According to LDA, a 2D slab of alpha-germanium(II) selenide (Pnma) (2-layer) has an electron affinity (EA) of 3.8 eV. In the lab, GeSe (Pnma) shows an electron affinity of 4.27 eV (ionisation energy less the band gap).